With r2SCAN meta-GGA, we obtain for HfFeAl in Amm2 a bulk modulus of 135 GPa.
With r2SCAN meta-GGA, we obtain for NaTiTaSi2O8(SO4) in Cc a bulk modulus of 97 GPa.
With r2SCAN meta-GGA, we obtain for AcPd2Al5 in Immm a bulk modulus of 97 GPa.
Calculations on Ta11O2 in P1 with r2SCAN meta-GGA yield a bulk modulus of 226 GPa.
Calculations on AlZr3N2 in P63/mmc with DFT (PBEsol) yield a bulk modulus of 177 GPa.
Calculations on RbBa2Bi5 in Cmc21 with r²SCAN+rVV10 yield a bulk modulus of 24 GPa.
Experimentally, Cu2ZnSnS4 (I-4) has a bulk modulus of 74 GPa (ordered kesterite, 300 K, high-pressure powder XRD). Calculations on Cu2ZnSnS4 in I-4 with r2SCAN meta-GGA yield a bulk modulus of 77 GPa.
With r2SCAN meta-GGA, we obtain for HoCu2Ge2 in I4/mmm a bulk modulus of 114 GPa.
With r2SCAN meta-GGA, we obtain for quadruple perovskite SmCu3Mn4O12 in Im-3 a bulk modulus of 229 GPa.
Calculations on Rh15Te16 in P2/m with r2SCAN meta-GGA yield a bulk modulus of 123 GPa.
Calculations on MgB2C2 in Cmce with r²SCAN+rVV10 yield a bulk modulus of 167 GPa.
Calculations on CaLa8Hf15Ir16 in P-4m2 with r2SCAN meta-GGA yield a bulk modulus of 131 GPa.